Calculated properties

We ran PBE+D3 on Sn2GeSi (001) [C2/m] (H-passivated thin film, t = 7.5 Å) and found that its electron affinity χ is 4.1 eV.

We ran PBE0@PBE on a (110) slab of HfSiO4 (hafnium silicate) [F-43m] (t_film = 5.8 Å) and found that its electron affinity χ is 3.6 eV.

When the (001) surface of Pb3SSe2 [Immm] (19.6 Å film) is calculated with DFT-r2SCAN, the electron affinity χ is 4.1 eV.

When InSb (F-43m) is measured, the electron affinity is 4.59 eV. When wurtzite indium antimonide (10-10) [P6_3mc] (t_film = 12.0 Å) is calculated with DFT-PBEsol, the electron affinity χ is 4.0 eV.

We ran PBEsol+D3(BJ) on orthorhombic barium bromide (001) [Pnma] (t_film = 19.7 Å) and found that its electron affinity χ is 1.5 eV.

We ran TPSS on a (010) slab of HfTiO4 (hafnium titanate) [P2_12_12] (t_film = 5.1 Å) and found that its electron affinity χ is 3.6 eV.

Experiment gives AlN (P63mc) an electron affinity of 1.9 eV. When a two-dimensional crystal of AlN (aluminum nitride) [P-6m2] (4-layer) is calculated with DFT-PBE (remark: doubtful), the electron affinity χ is 3.2 eV.

Experimentally, GeSe (Pnma) has an electron affinity of 4.27 eV (ionisation energy less the band gap). When a sheet of alpha-GeSe [Pnma] (3 layers) is calculated with RPBE, the electron affinity χ is 3.7 eV.

When CsKBr2 (11-20) [P-3m1] (t_film = 9.4 Å) is calculated with PBE+D3(BJ), the electron affinity χ is 1.7 eV.

When double perovskite MgLa2TiO6 (010) (t_film = 5.6 Å) is calculated with DFT-PBEsol, the electron affinity χ is 1.9 eV.

We ran HSE06@PBE on the (11-20) surface of SiGe [R3m] (13.9 Å film, hydrogen-capped) and found that its electron affinity χ is 3.4 eV.

When the (010) surface of NaCoF4 [Cmmm] (14.2 Å film) is calculated with DFT-PBEsol, the electron affinity χ is 7.1 eV.

When SnGeS2 (010) [Cm] (t_film = 5.8 Å) is calculated with DFT (LDA), the electron affinity χ is 4.2 eV.

In experiments on HfO2 (phase not stated), the electron affinity is 2.7 eV. We ran DFT-r2SCAN on the (001) surface of monoclinic HfO2 [P21/c] (13.1 Å film) and found that its electron affinity χ is 3.1 eV.

We ran WC on Ga3AlAs4 (11-20) [P3m1] (t_film = 10.0 Å) and found that its electron affinity χ is 3.8 eV.

When a two-dimensional crystal of WMoO6 [Pm] (2-layer) is calculated with rev-vdW-DF2 (remark: doubtful), the electron affinity χ is 7.2 eV.

We ran DFT (LDA) on a (001)-oriented slab of PbF2 (lead fluoride) (thickness ~8 Å, Sr replacing the outermost Pb atoms) and found that its electron affinity χ is 2.2 eV.

Experimentally, AlAs (F-43m) has an electron affinity of 3.5 eV (300 K). We ran DFT-r2SCAN on B3 aluminum arsenide (110) (t_film = 8.1 Å) and found that its electron affinity χ is 4.1 eV.

When the (100) surface of IrSbTe [Pca21] (16.0 Å film) is calculated with DFT-PBEsol, the electron affinity χ is 4.6 eV.

We ran HSEsol on the (110) surface of NaLaO2 [I41/amd] (6.8 Å film) and found that its electron affinity χ is 1.5 eV.

We ran DFT-PBEsol on LiAg3Cl4 (100) [C2/m] (t_film = 6.4 Å) and found that its electron affinity χ is 4.0 eV.

We ran PBE+D4 on In2CTe (11-20) [R3m] (t_film = 4.0 Å) and found that its electron affinity χ is 4.0 eV.

When a two-dimensional crystal of InS (indium monosulfide) [P6_3/mmc] (1-layer slab) is calculated with HSE06@PBE, the electron affinity χ is 4.2 eV.

When In3PSb2 (010) [Imm2] (t_film = 20.1 Å) is calculated with DFT-PBEsol, the electron affinity χ is 4.4 eV.

When a (11-20) slab of Al2CO (aluminum monoxycarbide) [P-6m2] (t_film = 5.2 Å) is calculated with HSE06@PBE, the electron affinity χ is 2.8 eV.

When a two-dimensional crystal of GeBiSbTe4 [R3m] (2-layer) is calculated with DFT-r2SCAN (remark: doubtful), the electron affinity χ is 5.2 eV.

When chalcopyrite magnesium silicon arsenide (110) (t_film = 4.2 Å) is calculated with DFT-PBEsol, the electron affinity χ is 4.3 eV.

We ran PBE+D3 on the (10-10) surface of CaMgS2 [R-3m] (6.7 Å film) and found that its electron affinity χ is 3.3 eV.

When a neutral selenium-on-tellurium antisite (site 3 of 8) in a sheet of Bi5SbSeTe8 (periodic cell with 30 atoms) is calculated with HSEsol, the electron affinity χ is 4.5 eV.

When La2ScAlO6 (11-20) [R-3] (t_film = 8.3 Å) is calculated with DFT-PBE, the electron affinity χ is 2.1 eV.

When a two-dimensional crystal of CrI2Cl is calculated with revPBE, the electron affinity χ is 4.6 eV.

We ran DFT-PBEsol on wurtzite magnesium selenide (11-20) (t_film = 4.2 Å) and found that its electron affinity χ is 3.3 eV.